Compound & Symmetry & System & Method & Remark & Result & expt. \\
\hline
SrMg$_8$Hg$_7$Zn$_{16}$S$_{32}$ & P$\bar{4}$2m, No. 111 & - & r2SCANh & - & theoretical SOC-corrected band gap 2.73 eV; mass per unit volume 4.44 g/cm³; energy relative to competing phases 51 meV atom⁻¹ & - \\
TaMn(110) slab & Pm$\bar{3}$m, No. 221 & spin-paired calculation & r²SCAN & - & work function φ 4.73 eV & - \\
Li$_2$Pb$_2$S$_3$ & P$\bar{3}$m1, No. 164 & neutral V$_\text{S}$ defect, μ_S at the S-rich limit & r2SCAN+rVV10 & - & formation energy 2.27 eV & - \\
CdAlSbS & Cc & - & r2SCAN+rVV10 & - & bulk modulus B$_0$ 57 GPa & - \\
ε-vanadium oxyphosphate(110) slab & Cc, No. 9 & - & r²SCAN & may be polar & surface energy 1.20 J m-2 & - \\
orthorhombic trizirconium tetranitride & - & - & HSE & - & theoretical E$_g$ 1.97 eV & band gap 1.8 eV (optical absorption) \\
La$_7$TmNb$_{24}$O$_{72}$ & Cm, No. 8 & spin-paired calculation & r²SCAN & - & V/N 14.0 Å³ per atom & - \\
MnNiAl2 & I4/mmm & (101) surface & r²SCAN & - & work function φ 3.98 eV & - \\
Ti2NbSn & Cmcm & (130) surface & r²SCAN & - & surface energy 1.93 J m-2 & - \\
Mn4Co5Ga & C2/m & (510) surface & RPBE & - & RPBE-calculated nitrogen adsorption energy ΔE_N* -1.21 eV & - \\
Mg$_{36}$TcIr$_{17}$ & P4/mmm, No. 123 & - & r²SCAN & - & theoretical E$_g$ 0.00 eV & - \\
trimagnesium diphosphide (Mg$_3$P$_2$) & P$\bar{3}$m1, No. 164 & - & HSE & - & net magnetization 0.00 μB per atom & - \\